InAlP2 (space group Pmn21) by DFT-PBEsol -> volume 22.7 Å^3/atom
BiSi2TaO8 (space group I-4m2) by DFT-r2SCAN -> calculated VBM–CBM gap 2.01 eV
In2PAs (space group P3m1) by DFT-r2SCAN -> cell length a 4.247 Å, c-axis lattice parameter 20.81 Å, ρ 5.142 g cm⁻³, average nearest-neighbor distance 2.584 Å
artroeite (H2PbAlO2F3), +1.2% biaxial strain in the (001) plane by DFT-PBE -> volume 11.7 Å^3/atom [experiment: unstrained H2PbAlO2F3 (P-1): volume 11.03 Å³/atom (diffraction)]
SiGe (space group P63/mmc) by SevenNet-l3i5 (machine-learned potential) -> heat of formation 0.26 eV/atom
Ni2GeSi (space group Pmm2), +1.5% uniaxial strain along [100] by DFT-PBEsol -> volume 12.1 Å^3/atom
Ru2PS2Br (space group P21), +2.25% biaxial strain in the (001) plane, other dimensions held by r²SCAN+SOC (remark: doubtful: the average over energy may be far from the value at the Fermi level itself, and can even change the other way) -> DOS within ~0.4 eV of EF 0.188 states/eV per atom
delta′-niobium nitride (space group P63/mmc) by MACE-MPA-0 (machine-learned potential) -> volume 10.9 Å^3/atom [experiment: volume 10.55 Å³/atom (diffraction)]
Bi3SbTe6, freestanding sheet, -1.5% biaxial strain in its plane by DFT-HSE06 -> calculated direct gap Eg,dir 1.561 eV
W3Mn (space group R-3m) by DFT-PBE -> DOS within ~0.2 eV of EF 0.806 states/eV per atom, average vF 4.352 10⁵ m/s, spin polarization near EF 41.84 %, maximum site-projected spin moment 1.693 μB
SiGe3O8 (space group Immm) by DFT-PBEsol -> cell length a 5.674 Å, b-axis lattice constant 6.167 Å, c-axis lattice parameter 6.188 Å, ρ 5.736 g cm⁻³, average nearest-neighbor distance 1.831 Å, shortest center-to-vertex distance in the O coordination polyhedron 1.788 Å
Cd2SeTe (space group P3m1), +2.25% biaxial strain in the (0001) plane by PBE+D3 (remark: without LO-TO splitting) -> highest Γ-point phonon frequency 171 cm⁻¹